BaTcI6 (space group R-3m, No. 166)
functional: r2SCAN+rVV10
mean atomic volume: 39.7 Å³/atom

CuMnFeSe3 (space group C222, No. 21)
functional: DFT (r2SCAN)
ρ_calc: 5.03 g/cc
E_hull (compound itself excluded from the hull): 54 meV/atom
cohesive energy per atom: 3.75 eV per atom

KIr2SnSb (space group P4/nmm)
functional: DFT (r2SCAN)
total magnetic moment per atom: 0.00 Bohr magnetons per atom

CaYSnN3 (space group P3m1)
functional: hybrid DFT (HSE06)
calculated minimum vertical gap between the valence and conduction bands: 2.78 eV

Gd4Ag9In3 (space group I4/mmm, No. 139)
functional: DFT (r2SCAN)
ρ_calc: 9.47 g/cc
E_hull (compound itself excluded from the hull): 10 meV/atom
cohesive energy per atom: 3.39 eV per atom
total DOS at the Fermi energy: 0.41 per eV per atom

NaF3 (space group C2/m, No. 12)
functional: DFT (r2SCAN)
shear modulus: 10.7 GPa
Young's modulus: 28 GPa

cubic struvite analogue CsMgAsO4·6H2O
functional: r2SCAN+rVV10
total magnetic moment per atom: 0.00 Bohr magnetons per atom

Ba3BS4Cl (space group I4/mcm, No. 140)
functional: DFT (PBE)
mean atomic volume: 25.3 Å³/atom

Fr2KSbCl6 (space group Fm-3m, No. 225)
functional: HSEsol
calculated bandgap energy: 4.13 eV

KAlCr2O8 (space group P-3m1, No. 164)
functional: DFT (r2SCAN)
formation energy: -2.22 eV per atom

simmonsite Na2LiAlF6
functional: DFT (r2SCAN)
shear modulus: 36.7 GPa
Young's modulus: 93 GPa

LiVH3 (space group R-3c, No. 167)
functional: DFT (r2SCAN)
mean atomic volume: 8.3 Å³/atom

YFe2B2 (space group Fddd, No. 70)
functional: DFT (PBE)
shear modulus: 62.5 GPa
Young's modulus: 167 GPa

Ba2PdUO6 (space group Fm-3m, No. 225)
functional: r2SCAN+U
total magnetic moment per atom: 0.00 Bohr magnetons per atom

CrNi3B5 (space group Cmcm, No. 63)
functional: DFT (r2SCAN)
mean atomic volume: 7.8 Å³/atom

Lu2S3 (space group Pnma, No. 62)
functional: r2SCAN+rVV10
total magnetic moment per atom: 0.00 Bohr magnetons per atom

RbEuO2 (space group R-3m, No. 166)
functional: the free ion's multiplets
300 K effective moment of the f-block ion in the free-ion limit: 3.1 Bohr magnetons

U2ReB6 (space group Pbam)
functional: DFT (r2SCAN)
mean atomic volume: 10.8 Å³/atom

KHg2InO4 (space group P2/m, No. 10)
functional: hybrid DFT (HSE06)
calculated minimum vertical gap between the valence and conduction bands: 2.66 eV

BaZr2F10 (space group P21/c)
functional: PBE0
calculated minimum vertical gap between the valence and conduction bands: 9.82 eV
ρ_calc: 3.63 g/cc
E_hull (compound itself excluded from the hull): 12 meV/atom
experimental value: BaZr2F10 (β): density = 4.35 g/cm³

CuAu-ordered CuAlSe2
functional: hybrid DFT (HSE06)
calculated minimum vertical gap between the valence and conduction bands: 1.91 eV
experimental value: CuAlSe2 (I-42d): band gap = 2.61 eV (diffuse reflectance)

HfCoB4 (space group Cmmm, No. 65)
functional: DFT (r2SCAN)
total magnetic moment per atom: 0.00 Bohr magnetons per atom

La6Sn3Br2Cl4 (space group P3m1)
functional: hybrid DFT (HSE06)
calculated bandgap energy: 0.38 eV

NeSrTa2O6 (space group P4/mmm)
functional: hybrid DFT (HSE06)
mean atomic volume: 12.4 Å³/atom

TlI (space group F-43m, No. 216)
functional: r2SCAN+rVV10
total magnetic moment per atom: 0.00 Bohr magnetons per atom

MgBe2H6 (space group Cm, No. 8)
functional: r2SCANh
mean atomic volume: 9.7 Å³/atom

CsMn4As3 (space group P6_3/mmc, No. 194)
functional: r2SCAN+rVV10
total magnetic moment per atom: 0.00 Bohr magnetons per atom

SrMg2Si2 (space group I4/mmm)
functional: DFT (r2SCAN)
mean atomic volume: 22.6 Å³/atom

RbAcMg2S4 (space group R-3m)
functional: r2SCAN+rVV10
mean atomic volume: 27.8 Å³/atom

SrLu2O4 (space group Fd-3m, No. 227)
functional: an optimally tuned hybrid (PBE-based, with a spin-orbit correction)
offset of the lowest direct gap above the band gap, calculated with the optimally tuned hybrid: 0.26 eV

Hf3Hg (space group R3m, No. 160)
functional: DFT (r2SCAN)
ρ_calc: 13.86 g/cc
E_hull (compound itself excluded from the hull): 74 meV/atom
cohesive energy per atom: 4.94 eV per atom
total DOS at the Fermi energy: 0.57 per eV per atom

CsGaS2-mC16 (space group C2/c)
functional: hybrid DFT (HSE06)
calculated bandgap energy: 4.36 eV